Simulation summary

WC predicts that tetragonal AgAlPtRu2 (space group I4mm) (uniaxial strain ∥ [110]: +4.5%, transverse dimensions constant) (remark: doubtful) has an E_strained − E_unstrained of 27.25 meV/atom. MACE-MPA-0 (machine-learned potential) gives a freestanding sheet of In2SSe (uniaxially strained in-plane by +2%, normal to a shortest lattice vector) (remark: without LO-TO splitting) a highest optical phonon frequency at Γ of 263 cm-1. DFT (PBE) gives orthorhombic GeO6Si2 (space group C222) an electron effective mass of 0.54 m_e. DFT (LDA) gives a freestanding sheet of Br4Hf2N4TiZr (ε_biax = +1.5% in plane) an E_strained − E_unstrained of 5.514 meV/atom and an average in-plane stress (tensile positive) of 2.694 N/m. DFT (PBEsol) gives Li2NiAlO4 (space group C2/m) (+0.75% biaxial strain in the (001) plane) a maximum first-shell Ni–neighbour separation r_max of 1.978 angstrom and an out-of-plane strain ε⊥ for the (001) orientation of -0.507 %. SevenNet-0 (machine-learned potential) predicts that RbVMnO6 (space group Imma) (+2.25% biaxial strain in the (100) plane) has an atomic volume of 14 Å³ per atom. DFT (r2SCAN) gives AuAg2In2 (space group Aea2) (at 4 GPa) an atomic volume of 20 Å³ per atom. Experimentally, ScS (Fm-3m) has a volume of 17.23 Å³/atom (diffraction). r2SCAN+SOC predicts that rock-salt scandium monosulphide (space group Fm-3m) has an atomic volume of 18 Å³ per atom. DFT (LDA) predicts that vacancy-ordered double perovskite cesium hexachloroplatinate(IV) (under uniaxial strain of +1% in the [111] direction) has a hole conductivity effective mass (directional harmonic mean) of 3.252 m_e. PET-OMat-S (machine-learned potential) gives monoclinic zirconium(IV) oxide (space group P21/c) (under biaxial strain of -0.75% in the (010) plane) an E_strained − E_unstrained of 1.102 meV/atom and a half-trace of the in-plane stress tensor (compression negative) of -1.768 GPa. PET-MAD-S 1.6 (machine-learned potential) gives rhombohedral CaGaN2Sc (space group R3m) a lowest optical-branch frequency at the BZ center (negative for an imaginary mode) of 122.5 cm-1. When unstrained FeO3Ti (ilmenite, R-3) is measured, the ordered moment is 4 μB (for Fe). DFT (r2SCAN) gives ilmenite (FeO3Ti) (under biaxial strain of +2.4% in the (0001) plane) a maximum local spin moment of 3.720 μB. DFT (PBEsol) gives hexagonal S2SeTi3 (space group P-6m2) (under uniaxial strain of +1% in the [0001] direction) an atomic volume of 15 Å³ per atom. DFT (PBE) gives GeSn5N8 (space group Pm) (+1.5% shear strain between [001] and [010]) (remark: doubtful: the cell may not be fully relaxed) a computed band gap of 0.2 eV. HSE03 gives monoclinic As6BGa5 (space group Cm) a computed minimum direct band gap of 0.940 eV. DFT (PBEsol) gives trigonal As2MnNb (space group P-3m1) an atomic volume of 16 Å³ per atom.